{"formula": "B2 YMg", "sg": "Pm-3m, #221", "xc": "vdW-DF-cx", "ΔH_f [eV atom⁻¹]": -0.10, "experiment": "formation enthalpy = -25.2 kJ/mol (powder)"}
{"formula": "A15 Cr3Ga", "xc": "PBE+D3", "ΔH_f [eV atom⁻¹]": -0.07, "experiment": "formation enthalpy = -47.2 kJ/mol (powder, 298 K, direct synthesis calorimetry)"}
{"formula": "B4C", "sg": "Cm, #8", "xc": "PBEsol", "ΔH_f [eV atom⁻¹]": -0.10, "experiment": "B4C (R-3m): formation enthalpy = -71.1 kJ/mol, or -0.147 eV/atom (298.15 K)"}
{"formula": "Mn5Si3O12 garnet", "xc": "revPBE+D3", "remark": "D3 may have made this false", "ΔH_f [eV atom⁻¹]": -2.04}